Simulation summary

Compound, Space group, measured, Functional, Remark, Result
La2RhZn, P2/m, -, DFT-r2SCAN, -, states at the Fermi level 0.65 per eV per atom
Ba3Pd2Au4, "C2/m, #12", -, DFT-r2SCAN, -, formation energy -0.74 eV per atom
RbUTeSe, "R3m, #160", -, r2SCAN+rVV10, -, electron mass (in the ab plane) 0.35 m_e; electron mass (along c) 1.2 m_e
Ta2CoRh, "P4/mmm, #123", -, DFT-r2SCAN, -, "sizes of spin moments (with spin-orbit coupling, Co) 1.48 μB; sizes of spin moments (with spin-orbit coupling, Rh) 0.25 μB"
HfGeAs, "P4/nmm, #129", -, DFT-r2SCAN, -, formation energy -0.71 eV per atom
K3MgCl5, "I4/mcm, #140", -, r2SCAN+rVV10, -, energy above hull 39 meV/atom; cohesive energy 3.49 eV/atom; density 2.17 g/cm³
Sc4Ir3Pt, "R-3m, #166", -, DFT-r2SCAN, -, reflectance (450 nm) 27 %; reflectance (550 nm) 50 %; reflectance (633 nm) 61 %; reflectance (650 nm) 63 %
Cs2PbO3, "Cmcm, #63", -, DFT-r2SCAN, -, hole mass (along c) 2.8 m_e; hole mass (along b) 23 m_e; hole mass (along a) 24 m_e
ThCoSn, "P-62m, #189", -, DFT-r2SCAN, "metallic, and in good metals electrons carry most of the heat", bulk over shear modulus 2.25; longitudinal sound speed 4.16 km/s; transverse sound speed 2.20 km/s; mean sound speed 2.46 km/s; Debye temperature 265 K; minimum lattice thermal conductivity 0.62 W/(m K)
Tl2PbThSe4, P2/m, -, r2SCAN shifted to the HSE06 gap + SOC, -, refractive index at 589 nm (at 33° from a) 3.63; refractive index at 589 nm (along b) 3.74; refractive index at 589 nm (at 51° from c) 3.77
Ag2Sb3Te3Se2, I4/mmm, -, r2SCAN+rVV10, -, field gradient Vzz (Ag) -1.82 ×10²¹ V/m²; field gradient's asymmetry (Ag) 0.00; field gradient Vzz (Se) 25.0 ×10²¹ V/m²; field gradient's asymmetry (Se) 0.00
Ba4In5Bi6, "Cmc2_1, #36", -, r2SCAN+rVV10, -, mean Bader charge (Ba) 1.27 e; mean Bader charge (In) 0.07 e; mean Bader charge (Bi) -0.90 e
SrCaPt2Ga2, "P-3m1, #164", -, DFT-r2SCAN, -, states at Fermi level with spin-orbit coupling 0.55 per eV per atom
Sr2Rh3ZnGa4, "P-4m2, #115", -, DFT-r2SCAN, -, unscreened plasma energy of free electrons 4.54 eV; least unscreened plasma energy over polarisations 3.33 eV; lowest plasmon 12.48 eV; plasmonic quality −ε1/ε2 at 633 nm 0.58; sunlight absorbed by an opaque piece 33 %; daylight through a 10 nm film 32 %
BaPdGa2Ge, "I4mm, #107", -, DFT-r2SCAN, -, "electrons per atom (filled shells, Ga 4p) 2.1; band centre from the Fermi level (filled shells, Ga 4p) -3.24 eV; electrons per atom (filled shells, Ge 4s) 1.5; band centre from the Fermi level (filled shells, Ge 4s) -8.16 eV; electrons per atom (filled shells, Ge 4p) 3.1; band centre from the Fermi level (filled shells, Ge 4p) -2.64 eV"
PrGdCl3, "C2/m, #12", -, r2SCAN+rVV10, -, net moment without the 4f moments of Pr 0.00 μB per formula unit
K5AgI4, "I4/mmm, #139", -, r2SCAN+rVV10, -, calculated band gap 1.94 eV
Cs2NaIrH6, P-3m1, -, DFT-r2SCAN, -, mean Bader basin volume (Cs) 42.0 Å³; mean Bader basin volume (Na) 10.6 Å³; mean Bader basin volume (Ir) 20.5 Å³; mean Bader basin volume (H) 12.2 Å³
AcSc(BO3)2, "R-3, #148", -, DFT-r2SCAN, -, elastic constant (C11) 272 GPa; elastic constant (C12) 113 GPa; elastic constant (C13) 97.5 GPa; elastic constant (C33) 138 GPa; elastic constant (C44) 41.7 GPa; elastic constant (C14) 21.5 GPa
C15 PuRh2, -, "formation enthalpy = -180 kJ/mol (298 K, Knudsen effusion mass spectrometry)", DFT-r2SCAN, -, formation energy -0.62 eV per atom
TiVO4, "Pm, #6", -, r2SCAN+U, -, nearest neighbours (V–O) 1.73 Å; nearest neighbours (Ti–O) 1.90 Å
MnTa2S6, "C2/m, #12", -, r2SCAN+rVV10, -, mean Bader basin volume (Mn) 12.3 Å³; mean Bader basin volume (Ta) 11.9 Å³; mean Bader basin volume (S) 23.3 Å³
ZnMn2F6, Pnnm, -, r2SCAN+U, -, mean Bader basin volume (Zn) 8.6 Å³; mean Bader basin volume (Mn) 10.3 Å³; mean Bader basin volume (F) 15.1 Å³
Rb2NaPbBr5, "Cmc2_1, #36", -, r2SCAN+rVV10, -, calculated least direct gap with spin-orbit coupling 2.91 eV
Cr2MnPd9, P4/mmm, -, DFT-r2SCAN, -, quadrupole coupling size (Mn) 0.964 MHz; highest NQR line (Mn) 0.289 MHz
Ba2Cd2Sb3, C2/m, "volume = 33.44 Å³/atom (170 K, diffraction)", r2SCAN+rVV10, -, volume 33.8 Å³ per atom
Zr4GeSi3, Pm, -, DFT-r2SCAN, -, field gradient Vzz (Ge) -5.61 ×10²¹ V/m²; field gradient's asymmetry (Ge) 0.23; quadrupole coupling size (Ge) 26.6 MHz; highest NQR line (Ge) 4.41 MHz
Y8SiTe3Se3, R-3m, -, DFT-HSE06, -, calculated band gap 0.00 eV
Y5Al2Sb, "I4/mcm, #140", -, DFT-r2SCAN, -, states at Fermi level with spin-orbit coupling 0.90 per eV per atom
TiTaMoGa, "P4mm, #99", -, DFT-r2SCAN, -, colour CIELAB (L*) 80; colour CIELAB (a*) 1; colour CIELAB (b*) -2; colour CIELAB (C*) 2
FrIrF6, "C2/m, #12", -, DFT-r2SCAN, -, Curie Weiss temperature -3.8 K
Zr10In3Bi3, "P-62m, #189", -, DFT-r2SCAN, -, "electrons per atom (filled shells, Bi 6s) 1.5; band centre from the Fermi level (filled shells, Bi 6s) -11.95 eV; electrons per atom (filled shells, Bi 6p) 3.5; band centre from the Fermi level (filled shells, Bi 6p) -3.65 eV"